formula & space group & measured & functional & result \\
\hline
Ga$_2$S$_5$SrZn & Cm & - & r2SCAN & computed least direct gap 2.83 eV \\
ZnWN2 & P63mc & - & HSE06 & computed least direct gap 1.92 eV \\
Al3SbAs2 & Imm2 & - & HSE06 & computed least direct gap 1.64 eV \\
B$_2$CS$_2$Si & R3m & - & r²SCAN+rVV10 & computed least direct gap 3.26 eV \\
Bi$_2$MgO$_6$ & P4$_2$/mnm & band gap 1.66 eV (trirutile, powder, UV-Vis diffuse reflectance) & HSE06 & computed least direct gap 1.04 eV \\
BaCoGaN$_2$ & C2/c & - & r2SCAN & computed least direct gap 0.38 eV \\
CoRhS$_3$ & R$\bar{3}$ & - & HSE06 & computed least direct gap 1.16 eV \\
AlBe$_2$LiO$_4$ & I$\bar{4}$ & - & HSE06 & computed least direct gap 7.78 eV \\
Si3N4 & Pmn21 & Si3N4 (γ, spinel, Fd-3m): band gap 5.05 eV (direct) & r2SCAN & computed least direct gap 4.87 eV \\
Al$_2$O$_8$Si$_2$Sr & P$\bar{4}$ & - & HSE06 & computed least direct gap 6.75 eV \\
Se$_3$SiV & R$\bar{3}$ & - & HSE06 & computed least direct gap 1.80 eV \\
LiLuO$_6$WZn & P2$_1$ & - & r²SCANh & computed least direct gap 4.31 eV; computed band gap with spin-orbit coupling 4.11 eV; density 8.05 g/cm³; energy above competing phases 70 meV/atom \\